Be2BO3H (R-3c, no. 167) ((0001) in-plane biaxial strain of -3%) was studied in HSEsol, where its computed lowest direct band-gap energy E_dir equals 7.690 eV. Within GW (G0W0@r2SCAN), PtSeO4 (Cmcm, no. 63) (lattice fixed to that of NiSeO4) is found to have a computed lowest direct band-gap energy E_dir of 1.686 eV. ordered Zr0.5Ti0.5S2 (C2/m, no. 12) was studied in DFT (PBEsol) (remark: doubtful: the gap is so narrow that the bands may be crossed or inverted), where its computed lowest direct band-gap energy E_dir equals 0.596 eV. Experimentally, Sc2S3 (Fddd) has a band gap of 2.8 eV. Sc2S3 (Fddd) was studied in HSE06 hybrid DFT, where its computed lowest direct band-gap energy E_dir equals 2.036 eV and its 50th-percentile optical transition energy equals 5.597 eV. C10H14O4Pt (P-1, no. 2) (at 2 GPa) was studied in optB88-vdW, where its computed lowest direct band-gap energy E_dir equals 2.321 eV. RbLi2BrCl2 (Immm, no. 71) (+0.8% [010] uniaxial strain) was studied in DFT (PBEsol), where its computed lowest direct band-gap energy E_dir equals 4.853 eV. ordered PbSnSe1.5Te0.5 (Amm2, no. 38) was studied in HISS+SOC, where its computed lowest direct band-gap energy E_dir equals 0.660 eV. Within HSE06 hybrid DFT, ordered Ge0.375Sn0.375Si0.25 (Cm, no. 8) ((001) in-plane biaxial strain of +1%) is found to have a computed lowest direct band-gap energy E_dir of 0.759 eV, an energy difference ΔE with respect to the unstrained lattice of 1.761 meV atom⁻¹ and a mean in-plane stress σ∥ (positive = tensile) of 1.139 GPa. CrF6 (R-3, no. 148) was studied in r2SCANh, where its computed lowest direct band-gap energy E_dir equals 2.783 eV. In experiments on unstrained LaTaN2O (alloy, Imma), the band gap is 2.0 eV (optical measurement). LaTaN2O (Fmmm, no. 69) (+1.5% [100] uniaxial strain) was studied in HSE06 hybrid DFT, where its computed lowest direct band-gap energy E_dir equals 1.643 eV, its hole conductivity effective mass (directional harmonic mean) equals 2.289 m_0, its energy difference ΔE with respect to the unstrained lattice equals 3.052 meV atom⁻¹ and its σ_uniaxial (tensile > 0) equals 5.140 GPa. Within HSE06 hybrid DFT, ordered SnSe0.5Te0.5 (Cm, no. 8) is found to have a computed lowest direct band-gap energy E_dir of 1.111 eV, a hole conductivity effective mass (directional harmonic mean) of 0.164 m_0 and a 50th-percentile optical transition energy of 2.808 eV. Mg4WTe3O16 (C2, no. 5) ((001) in-plane biaxial strain of -2%) was studied in RS-DDH, where its computed lowest direct band-gap energy E_dir equals 5.121 eV. Experimentally, unstrained CsSn2Br5 (I4/mcm) has an optical gap of 3.3 eV (powder, diffuse reflectance). Within PBE0-1/3, CsSn2Br5 (I4/mcm) (+3% uniaxial strain along [110]) is found to have a computed lowest direct band-gap energy E_dir of 4.515 eV. Within HSE06 hybrid DFT, KNa2P (Pmmn, no. 59) is found to have a computed lowest direct band-gap energy E_dir of 0.887 eV. Within DFT-LDA, C10H8N2S2 (P2_1/c, no. 14) (at 1 GPa) is found to have a computed lowest direct band-gap energy E_dir of 2.942 eV. In the lab, Zr3N4 (I-43d) shows a band gap of 1.6 eV (cubic Th3P4 type, direct; spectroscopy combined with theory, soft X-ray spectroscopy). cubic Zr3N4 was studied in HSE06@PBE, where its computed lowest direct band-gap energy E_dir equals 1.822 eV. Within sX-LDA, ordered Mg0.5Zn0.5Se (R3m, no. 160) is found to have a computed lowest direct band-gap energy E_dir of 2.471 eV. CoRh3As4P4 (P1) was studied in r2SCAN meta-GGA, where its computed lowest direct band-gap energy E_dir equals 0.550 eV. In the lab, unstrained YTaO4 (C2/c) shows an optical gap of 5.0 eV (single crystal, absorption edge from Tauc plots of polarized transmittance). M'-YTaO4 (sheared by +2.4% between the [100] and [010] axes) was studied in HSE06 hybrid DFT, where its computed lowest direct band-gap energy E_dir equals 6.130 eV, its energy difference ΔE with respect to the unstrained lattice equals 1.627 meV atom⁻¹ and its shearing stress (τ) equals 1.768 GPa. Within HSE06 hybrid DFT, AgIn3P2Te2 (P-4m2, no. 115) is found to have a computed lowest direct band-gap energy E_dir of 0.814 eV. Li2TiF6 (P42/mnm) was studied in DFT (PBEsol), where its computed lowest direct band-gap energy E_dir equals 4.551 eV. C3H6Te (P2_1/c, no. 14) was studied in DFT-LDA, where its computed lowest direct band-gap energy E_dir equals 1.127 eV. Cu4ZnCdGe2S2Se6 (Cm) (at 3 GPa) was studied in DFT (PBEsol) (remark: doubtful: the gap is so narrow that the bands may be crossed or inverted), where its computed lowest direct band-gap energy E_dir equals 0.037 eV. Within DFT (PBEsol), LiNbO3-type ZnGeO3 (R3c, no. 161) is found to have a computed lowest direct band-gap energy E_dir of 1.637 eV.